* ordered Hf0.25Ti0.25Zr0.5O2 (space group No. 111), uniaxially strained by +1.5% along [001]: DFT-HSE06 calculated band gap 5.04 eV
* ordered PbS0.5Se0.5 (space group No. 38): PBE0@PBE calculated smallest direct gap 1.912 eV [measured: PbS0.5Se0.5 (alloy, Fm-3m): band gap = 0.33 eV (300 K)]
* Mn2Nb2TaSc (space group No. 44), pressure: 10 GPa: revPBE volume 15.8 Å³/atom
* In2GaAlP4 (space group R3m), +2.4% uniaxial strain along [11-20], other dimensions held: vdW-DF2 hole mass (harmonic mean over directions) 0.177 m_e
* ordered Na0.5Li0.5I3O8 (space group No. 81), pressure: 2.5 GPa: DFT-PBE (remark: doubtful) electron effective mass 1.09 m_e
* ordered Mg0.25Zn0.75O (space group No. 156): MACE-MPA-0+D3(BJ) (machine-learned potential) volume 12.1 Å³/atom
* AlRuNiCo (space group No. 119): DFT-PBEsol magnetic moment 0.59 μB/atom
* Cu (copper) (space group No. 225), uniaxially strained by +0.8% along [111]: GFN1-xTB (tight binding) volume 14.0 Å³/atom [measured: unstrained Cu (Fm-3m): volume = 11.81 Å³/atom (diffraction)]
* orthorhombic tridymite (SiO2) (space group C2221): DFT-r2SCAN electron effective mass 0.55 m_e [measured: SiO2 (amorphous): electron mass = 0.5 m_e (film, tunnelling effective mass, thermally grown thin oxide, Fowler-Nordheim tunnelling)]
* TaSi3Ge4 (space group No. 115): DFT-PBEsol density of states within about 0.2 eV of the Fermi level 0.517 states/eV per atom
* Fe2Si3 (space group No. 116), uniaxially strained by +1.5% along [100]: DFT-PBEsol lattice constant c 8.356 Å, density 5.566 g/cm³, mean distance to the nearest neighbour 2.198 Å, shortest distance from Si to its first shell of neighbours 2.183 Å, longest distance from Si to its first shell of neighbours 2.442 Å, mean transverse strain -0.586 %
* A15 PtNb3, uniaxially strained by -1% along [110]: DFT-PBEsol volume 16.8 Å³/atom [measured: unstrained PtNb3 (Pm-3n): volume = 17.16 Å³/atom (diffraction)]
* In3Na5O4 (space group Cmmm), at 5 GPa: SevenNet-l3i5 (machine-learned potential) volume 15.6 Å³/atom
* Nb2MoHfSi4 (space group No. 47), pressure: 20 GPa: revPBE density of states within about 0.2 eV of the Fermi level 0.512 states/eV per atom
* Ga3Nb (space group No. 139): AM05 density of states within about 0.2 eV of the Fermi level 0.168 states/eV per atom
* CuPt2Co (space group No. 160): DFT-PBEsol formation energy 0.01 eV/atom
* epsilon-gallium(II) selenide: PBE+D3(BJ) lowest optical phonon at the zone centre (negative if imaginary) 20.43 cm⁻¹
* CaF2 (calcium difluoride) (space group No. 26): PW91 volume 14.6 Å³/atom [measured: CaF2 (Fm-3m): volume = 13.50 Å³/atom (100 K, diffraction)]
* W2VCN2 (space group No. 156), pressure: 2 GPa: DFT-r2SCAN volume 11.6 Å³/atom
* ordered Al0.5In1.5NAs (space group No. 6), uniaxially strained by -1.5% along [100]: DFT-PBEsol volume 18.8 Å³/atom
* NbZrC2 (space group No. 187): DFT-PBE formation energy -0.18 eV/atom
* LaSi2NbO8 (space group No. 119): MACE-MPA-0+D3(BJ) (machine-learned potential) (remark: without LO-TO splitting) highest zone-center phonon 1006 cm-1
* ordered HTa0.5Nb0.5O3 (space group No. 146): DFT-PBE formation energy -1.95 eV/atom
* AlBe (space group No. 187), pressure: 8 GPa: revPBE density of states within about 0.2 eV of the Fermi level 0.365 states/eV per atom, mean Fermi velocity 12.13 10⁵ m/s
* MoFeGa (space group I4mm), +3.6% uniaxial strain along [001], other dimensions held: AM05 (remark: doubtful) density of states within about 0.2 eV of the Fermi level 0.764 states/eV per atom, mean Fermi velocity 2.893 10⁵ m/s, energy relative to the unstrained cell 12.70 meV/atom, uniaxial stress, positive in tension 8.950 GPa
* ordered Ba0.5Sr0.5ZrO3 (space group No. 123), pressure: 3 GPa: LDA (VWN) calculated smallest direct gap 3.256 eV
* ordered In0.2Ga0.8As (space group No. 119): revPBE+D3(BJ) volume 23.7 Å³/atom
* Co2FeMn (space group No. 123): DFT-PBE magnetic moment 2.24 μB/atom
* ordered MgSn0.5Ge0.5O2 (space group No. 8), uniaxially strained by -3% along [100]: PBE0@PBE calculated band gap 3.54 eV
* MnP-type platinum monosilicide: DFT-PBEsol volume 14.9 Å³/atom [measured: volume = 14.95 Å³/atom (diffraction)]
* MoW2Si6 (space group No. 21), (001) in-plane biaxial strain of +3%: DFT-PBEsol volume 13.9 Å³/atom
* chalcopyrite CuInSe2 (space group I-42d), +1% biaxial strain in the (110) plane, other dimensions held: PBEsol+D3 calculated band gap 0.00 eV [measured: unstrained CuInSe2 (chalcopyrite, I-42d): band gap = 1.02 eV (300 K)]